Crystal & Space group & System & Method & Remark & Result & expt. \\
\hline
Cd6ZnS7 & I-4m2 & -3% biaxial strain in the (110) plane, other dimensions held & Stillinger-Weber (force field) & - & energy relative to the unstrained structure 21.85 meV atom⁻¹; ⟨σ_∥⟩ (tension positive) -5.199 GPa & - \\
CdHgSeTe & R3m & - & DFT-LDA & - & ΔE_f -0.21 eV per atom & - \\
cubic Laves phase Ni₂Sc & - & under +5.4% shear between [110] and [001] & DFT (PBEsol) & - & average nearest-neighbor distance 2.503 Å; shortest Sc–X distance (X in the first shell) 2.759 Å; maximum first-shell bond length around scandium 2.985 Å & - \\
silicon dioxide (SiO₂) & I4₁/amd & - & SCAN & - & m_e* 0.42 m0 & SiO2 (amorphous): electron mass 0.5 m_e (film, tunnelling effective mass, thermally grown thin oxide, Fowler-Nordheim tunnelling) \\
Al₂Cu₃Ni₃ & P4̄m2 & under biaxial strain of -0.5% in the (110) plane & PET-OMat-S (machine-learned potential) & - & energy relative to the unstrained structure 0.483 meV atom⁻¹; ⟨σ_∥⟩ (tension positive) -1.328 GPa & - \\
RbBaCrO3 & Cmce & - & r2SCAN meta-GGA & - & magnetic moment 0.50 Bohr magnetons per atom & - \\
H2CoO2 & Cm & - & DFT (PBEsol) & - & atomic volume 7.3 Å3/atom & - \\
cubic cesium tin tribromide & - & - & DFT (PBEsol) & - & Hill shear modulus 9.41 GPa; polycrystalline Young's modulus (Hill) 24.79 GPa; C11 53.16 GPa; C12 7.39 GPa; C44 4.67 GPa & - \\
Zr₂HfSiO₈ & Pm & - & MACE-MPA-0 (machine-learned potential) & - & ΔE_f -3.25 eV per atom & - \\
Ti₂ZrPb₃O₉ & Pmm2 & under biaxial strain of +3% in the (010) plane & GLLB-SC & doubtful & m_e* 1.66 m0 & - \\
TiTa4Ni3 & I4/mcm & - & DFT (PBE) & - & ΔE_f -0.16 eV per atom & - \\
AlCuTi₂ & Cmmm & - & r2SCAN meta-GGA & - & length of lattice vector a 5.399 Å; b lattice parameter 7.721 Å; lattice constant c 2.894 Å; crystal density 5.129 g/cm³; average nearest-neighbor distance 2.699 Å; shortest Ti–X distance (X in the first shell) 2.699 Å & - \\
Ni₂PdPtFe₂ & P2/m & under +0.75% shear between [001] and [010] & DFT (PBE) & - & average nearest-neighbor distance 2.524 Å; shortest Pt–X distance (X in the first shell) 2.664 Å; maximum first-shell bond length around platinum 2.681 Å & - \\
In₃PAs₂ & Imm2 & - & r2SCAN meta-GGA & - & ΔE_f -0.38 eV per atom & - \\
1144-type Fe₄CaRbAs₄ & - & - & DFT (PBE) & - & largest local magnetic moment (spin contribution) 1.530 μB & - \\
CaMg2As2 & P-3m1 & - & r2SCAN+D4 & - & C13 26.79 GPa; C33 97.61 GPa; C44 44.88 GPa; Poisson's ratio (Hill) 0.203; longitudinal sound velocity v_l (polycrystalline) 5.699 km s⁻¹; speed of sound (shear waves, polycrystal) 3.480 km s⁻¹ & - \\
PbSi₄C₅ & I4̄m2 & - & PET-OMat-S (machine-learned potential) & - & bulk modulus B_0 177 GPa & - \\
Pb2SnTiO6 & P4mm & -4.5% biaxial strain in the (001) plane & HSEsol & - & computed VBM–CBM gap 2.88 eV & - \\
half-Heusler lithium zinc phosphide & - & - & MACE-MPA-0 (machine-learned potential) & - & atomic volume 15.9 Å3/atom & volume 16.08 Å³/atom (diffraction) \\
ordered InSe₀.₂₅S₀.₇₅ & P3m1 & - & PBE+D3(BJ) & - & ΔE_f -0.55 eV per atom & - \\
GaIn2BN4 & Cm & at 2 GPa & DFT (PBE) & - & maximum first-shell bond length around nitrogen 2.129 Å; volumetric strain -1.472 % & - \\
CoRuSi₄ & R3̄m & - & DFT (PBE) & - & mean density of states in a window of roughly ±0.2 eV centred on E_F 0.330 states/eV per atom & - \\
VGaLiO₄ & C2/c & - & PBE+U & - & atomic volume 10.6 Å3/atom & - \\
TiHf₂Se₆ & - & two-dimensional (2D) nanosheet, uniaxial ε = +2% along the shortest lattice translation & DFT (PBEsol) & - & mean density of states in a window of roughly ±0.2 eV centred on E_F 0.193 states/eV per atom; energy relative to the unstrained structure 2.512 meV atom⁻¹; uniaxial membrane stress (negative in compression) 1.190 N/m & - \\
ordered Ge₀.₂₅Si₀.₇₅O₂ & Immm & +3% equibiaxial strain in (010), other strain components zero & DFT (PBEsol) & - & minimum optical phonon frequency ω_min at the Γ point (imaginary modes negative) 197.7 cm⁻¹ & - \\
VTaS₅ & Pm & - & DFT (PBE) & - & atomic volume 22.2 Å3/atom & - \\
NbMoN2 & Pmm2 & - & r2SCAN meta-GGA & - & mean density of states in a window of roughly ±0.2 eV centred on E_F 0.396 states/eV per atom; average Fermi velocity 4.569 10⁵ m/s & - \\
SnCdSSe & - & sheet, on the lattice of SnGeSSe & AM05 & doubtful & WF 3.68 eV & - \\
VTiHf₂Si₄ & Pmm2 & - & DFT (PBE) & - & atomic volume 16.0 Å3/atom & - \\
InScYN₃ & C2/m & - & r2SCAN meta-GGA & - & computed VBM–CBM gap 1.55 eV & - \\
Mg4S3Te & P3m1 & - & PBEsol+D3 & - & Θ_D (elastic) 266.2 K & - \\
SnGeS₃Se & P3m1 & - & DFT-LDA & - & computed VBM–CBM gap 0.00 eV & - \\